First-principles data

Formula; Symmetry; System; Method; V/N [Å³/atom]; observed
orthorhombic LaZn4; Cmcm, No. 63; -; MACE-MPA-0 (machine-learned potential); 20.0; volume = 20.01 Å³/atom (296 K, diffraction)
cubic Cs2NaTbCl6; Fm-3m, No. 225; -; r2SCAN; 31.2; -
orthorhombic Sr2Ni4Mg3Zn3; Cmmm, No. 65; -; PBEsol; 17.8; -
orthorhombic AgAlSe2; Ibam, No. 72; -; PBEsol; 23.5; AgAlSe2 (I-42d): volume = 23.83 Å³/atom (diffraction)
monoclinic ordered Mg0.125Zn0.875O; Cm, No. 8; +0.8% (100) biaxial strain; rigid-ion Morse (force field); 11.8; -
orthorhombic WMn2AlB4; Pmmm, No. 47; -; PET-OMat-S (machine-learned potential); 9.3; -
rhombohedral CdWF6; R-3, No. 148; -; PBEsol; 22.8; -
tetragonal In2BAl2N5; I-4m2, No. 119; -; PET-OMAD-S (machine-learned potential); 11.2; -
rutile-type IrO2; -; -; r²SCAN+rVV10; 10.5; volume = 10.68 Å³/atom (diffraction)
monoclinic CuNCO; P21/m, No. 11; +0.75% (001) biaxial strain; HSE06+D3; 14.6; -
orthorhombic ScTaO4; Cmmm, No. 65; [010] axis strained uniaxially by +2%; rSCAN; 12.1; -
trigonal PbRu2S6; P-31m, No. 162; -; HSE06; 18.3; -